BaTe (Cmcm) by r²SCAN => net magnetic moment 0.00 μB/atom
RbFeO$_2$ (P6$_3$22) by r2SCAN+U => volume 17.2 Å³/atom; vs experiment: RbFeO2 (Pbca): volume 16.86 Å³/atom (298 K, diffraction)